Calculated properties

HSE03 predicts that In3Al2P5 (R3m, No. 160) has a theoretical band gap of 1.82 eV. In the lab, In3Al2P5 (alloy, P63mc) shows a band gap of 2.23 eV (nanostructure, 300 K, photoluminescence).
SevenNet-0 (machine-learned potential) gives Nb4CN3 (Cmmm, No. 65) a bulk modulus of 282 GPa.
DFT-LDA predicts that an ultrathin sheet of BiSbS3 (-1.5% uniaxial strain in its plane, at right angles to a shortest lattice vector) (remark: doubtful) has an ionization energy of 5.96 eV.
DFT (PBE) gives Pb2ZrSnO6 (P4/mmm, No. 123) a volume of 14.6 Å³ per atom.
SCAN gives Pb2ZnTe3 (I4/mmm, No. 139) (remark: doubtful) a density of states within about 0.2 eV of the Fermi level of 0.070 states/eV per atom.
MACE-MPA-0 (machine-learned potential) predicts that HfSnS2Se2 (Cm, No. 8) (+2.4% biaxial strain in the (001) plane, other dimensions held) has an energy relative to the unstrained cell of 7.026 meV/atom and a mean in-plane stress, positive in tension of 1.718 GPa.
HSEsol gives α-AlH3 (-2.4% biaxial strain in the (0001) plane, other dimensions held) a theoretical smallest direct gap of 3.453 eV. Measurements on unstrained AlH3 (R-3c) find an optical gap of 3.72 eV (powder, UV-vis diffuse reflectance absorption edge).
DFT (PBEsol) gives Be2ZnCdO4 (Pm) (-1% uniaxial strain along [100]) a lattice constant a of 4.662 Å, a lattice constant b of 2.935 Å, a lattice constant c of 5.680 Å, a density of 5.551 g/cm³, a mean distance to the nearest neighbour of 1.745 Å and a shortest distance from Be to its first shell of neighbours of 1.573 Å.